With LDA, we obtain for Al4ZnPt (space group I422, tetragonal) (-1.6% uniaxial strain along [001]) a V/N of 15.4 Å3/atom.
With r2SCAN, we obtain for Sn2Ag5Zr (space group Pmm2, orthorhombic) (+1% biaxial strain in the (100) plane) a V/N of 19.9 Å3/atom.
Calculations on beta-trisilicon tetranitride (+1.6% biaxial strain in the (11-20) plane) with PBEsol yield a V/N of 10.7 Å3/atom. As measured, unstrained Si3N4 (P63/m) has a volume of 10.39 Å³/atom (150 K, diffraction).
With BKS (force field), we obtain for orthorhombic tridymite (silicon(IV) oxide) (space group C2221, orthorhombic) (+3% biaxial strain in the (100) plane) a V/N of 15.9 Å3/atom. In the lab, unstrained SiO2 (C2221) shows a volume of 15.08 Å³/atom (diffraction).
With PET-OMat-S (machine-learned potential), we obtain for IrRu (space group P-6m2, hexagonal) (-0.5% biaxial strain in the (10-10) plane) a V/N of 14.0 Å3/atom.
Calculations on BaSrTi2O6 (BST 50/50) (space group Cm, monoclinic) (-1% uniaxial strain along [100]) with PET-MAD-S 1.6 (machine-learned potential) yield a V/N of 12.4 Å3/atom.
Calculations on wurtzite CdTe (space group P63mc) with Stillinger-Weber (force field) yield a V/N of 34.0 Å3/atom. Experimentally, CdTe (F-43m) has a volume of 34.01 Å³/atom (diffraction).
With PBE, we obtain for TiZnCO (space group R3m, rhombohedral) (+0.5% biaxial strain in the (10-10) plane) a V/N of 12.9 Å3/atom.